Computed values

In experiments on TiCu (P4/nmm) at ambient pressure, the volume is 14.22 Å³/atom (diffraction). With EAM (force field), we obtain for B11 TiCu (under 8 GPa pressure) a mean atomic volume of 13.9 A^3/atom.

Calculations on Fe (iron) (Fm3̄m) with r2SCAN (remark: doubtful) yield a near-Fermi-level density of states (DOS, window half-width ≈ 0.2 eV) of 1.595 states/eV per atom and an average vF of 3.789 10⁵ m/s.

Calculations on CsCl-type HfRu ((110) plane strained biaxially by -3%, remaining dimensions unchanged) with PBEsol (remark: without LO-TO splitting) yield a highest-frequency Γ mode without LO–TO splitting of 204 cm^-1.

Calculations on AlB₄N₃Sb₂ (Cm) with PBE yield a calculated Eg of 0.00 eV.

Calculations on AuAlO₂ (P4/mmm) with r2SCAN (remark: doubtful: the average over energy may be far from the value at the Fermi level itself, and can even change the other way) yield a near-Fermi-level density of states (DOS, window half-width ≈ 0.2 eV) of 0.396 states/eV per atom.

Calculations on Li₂Ti₃NbO₈ (R3̄m) with revTPSS yield a calculated Eg of 0.00 eV.

With PBEsol, we obtain for Cs2PtH3F3 (Fmm2) a mean atomic volume of 18.8 A^3/atom.

Calculations on Y2LuScO6 (P3m1) (+1.5% biaxial strain in the (0001) plane, other dimensions held) with SevenNet-0 (machine-learned potential) yield a strain energy of 7.153 meV/atom and an average in-plane normal stress (+ tensile, − compressive) of 5.666 GPa.

In the lab, AlP (F-43m) shows a smallest direct gap of 3.62 eV. Calculations on zinc-blende AlP (F-43m) with WC yield a calculated minimum direct band gap of 2.967 eV.

With EAM (force field), we obtain for AgCu₂Au (P3m1) (biaxially strained by -1.2% in the (101̄0) plane) a mean atomic volume of 14.6 A^3/atom.

Calculations on cubic double perovskite barium zinc tungstate (+2.4% [110] uniaxial strain, lateral dimensions fixed) with PBEsol yield a strain energy of 4.937 meV/atom and a uniaxial stress σ (positive in tension) of 5.222 GPa.

With PBE, we obtain for ordered InSe₀.₅S₀.₅ (Pmn2₁) (under 4 GPa pressure) (remark: doubtful: the gap is so narrow that the bands may be inverted) a hole conductivity effective mass (directional harmonic mean) of 0.247 m_0.

As measured, SrRuO3 (Pnma) has a volume of 12.08 Å³/atom (diffraction). Calculations on SrRuO₃ (SRO) (C2/m) with MACE-MPA-0 (machine-learned potential) yield a mean atomic volume of 13.2 A^3/atom.

Calculations on VO₂ (vanadium dioxide) (P2₁/c) with PBE (remark: doubtful) yield a highest spin moment of any atom of 0.828 μ_B.

With optB88-vdW, we obtain for MoReS2Te2 (P-6m2) a mean atomic volume of 22.5 A^3/atom.

With PBEsol, we obtain for MoAg (P2₁/m) a length of lattice vector a of 2.696 angstrom, a cell length b of 4.094 angstrom, a c-axis length of 5.812 angstrom, a density of 10.58 g cm⁻³, a mean nearest-neighbour distance of 2.631 angstrom and a lattice parameter β (conventional cell) of 94.60 deg.

Measurements on La2CoO4 (Cmce) find a volume of 13.50 Å³/atom (diffraction). Calculations on tetragonal La2CoO4 (I4/mmm) with PBE yield a mean atomic volume of 13.5 A^3/atom.

Calculations on NaCl-type tin antimonide (+2% [111] uniaxial strain, lateral dimensions fixed) with LDA (remark: doubtful: the k-mesh, or the interpolation on it, may be too coarse) yield a near-Fermi-level density of states (DOS, window half-width ≈ 0.2 eV) of 0.434 states/eV per atom and an average vF of 13.82 10⁵ m/s.

Calculations on antiperovskite Fe₃GaC with LDA yield a calculated Eg of 0.00 eV.

Calculations on a sheet of C with r2SCAN yield an average in-plane Young's modulus Y2D of 358.7 N/m.

With MACE-MPA-0 (machine-learned potential), we obtain for GaAlO₃ (Cm) a mean atomic volume of 10.3 A^3/atom.

With r2SCAN, we obtain for Ba2ZrNbO6 (P4/mmm) (started as P4mm) a near-Fermi-level density of states (DOS, window half-width ≈ 0.2 eV) of 0.234 states/eV per atom and an energy difference ΔE with respect to the P4/mmm phase of 0.00 meV/atom.

With r2SCAN, we obtain for PbZnSiSe4 (I-4) an E_f of -0.53 eV/atom.

Calculations on Cd₂WMoO₈ (P2) (uniaxial strain ∥ [001]: -2.4%) with PBEsol yield a hole conductivity effective mass (directional harmonic mean) of 0.992 m_0, a strain energy of 3.584 meV/atom and a uniaxial stress σ (positive in tension) of -3.506 GPa.